[DFT-HSE06] CsLuO2 in P-3m1: volume = 17.9 Å³ per atom
[DFT-r2SCAN] LuTaN in P4/nmm, spin-unpolarized: volume = 15.0 Å³ per atom
[DFT-r2SCAN] Na2MgSi in P4/nmm: volume = 20.8 Å³ per atom
[DFT-r2SCAN] MoN in P63/mmc, no spin: volume = 10.0 Å³ per atom [lab value: MoN (P63mc): volume = 10.01 Å³/atom (diffraction)]